First-principles data

optB88-vdW run on WMoTe4, P at the Te position (site 2 of 4) in a sheet, 4.17% P finished: density of states within about 0.4 eV of the Fermi energy = 0.255 states/eV per atom
rSCAN run on rock-salt ZrC (space group Fm-3m) finished: density of states within about 0.4 eV of the Fermi energy = 0.137 states/eV per atom
LDA run on BaMnGe (space group P4/nmm) finished: density of states within about 0.4 eV of the Fermi energy = 0.907 states/eV per atom, spin polarization near the Fermi level = -25.62 %, largest on-site spin moment = 2.101 Bohr magnetons; vs measured: ordered moment 3.7 μB (for Mn, by neutron diffraction)
r2SCAN run on CoPtSi2 (space group Pmn2_1, no. 31), Pd at the Pt position, 1 in 8 finished: density of states within about 0.4 eV of the Fermi energy = 0.213 states/eV per atom
LDA run on MgAg6Zn (space group P4/mmm, no. 123), Cd at the Mg position, 1 in 4 finished: density of states within about 0.4 eV of the Fermi energy = 0.278 states/eV per atom
rev-vdW-DF2 run on TiMoSe2Te2 (space group P-6m2, no. 187), neutral Te vacancy, 24-atom cell finished: density of states within about 0.4 eV of the Fermi energy = 0.445 states/eV per atom
PBE run on HfZr2N3 (space group Immm, no. 71) finished: density of states within about 0.4 eV of the Fermi energy = 0.324 states/eV per atom
PBE run on L12 YPt3, Ni at the Pt position, 1 in 24 (remark: doubtful) finished: density of states within about 0.4 eV of the Fermi energy = 0.627 states/eV per atom